First-principles data

cubic AlCoMnNb in F$\bar{4}$3m, cubic by PW91 => V/N 13.1 A^3/atom
rhombohedral AsGaInSb in R3m, rhombohedral by PBE+D3 => V/N 29.7 A^3/atom
TaVSe5 in I4mm by CHGNet 0.3.0 (machine-learned potential) => V/N 39.4 A^3/atom
rhombohedral B$_{2}$CaO$_{6}$Sn in R$\bar{3}$, rhombohedral, at 12 GPa by rSCAN => V/N 10.1 A^3/atom; vs experimental value: B2CaO6Sn (R-3) at ambient pressure: volume 10.96 Å³/atom (diffraction)
hexagonal Hf$_{5}$N$_{6}$Zr in P$\bar{6}$m2, hexagonal, at 8 GPa by r²SCAN => V/N 11.3 A^3/atom
trigonal CdS$_{5}$SeZn$_{5}$ in P3m1, trigonal, -2% biaxial strain in the (11-20) plane by PBE+D3 => V/N 20.4 A^3/atom
MgZn3O4 in R3m, -1% biaxial strain in the (10-10) plane by PET-OMAD-S (machine-learned potential) => V/N 11.7 A^3/atom
rhombohedral strontium hafnium oxide (SrHfO$_{3}$) in R3m, rhombohedral by PBE => V/N 14.2 A^3/atom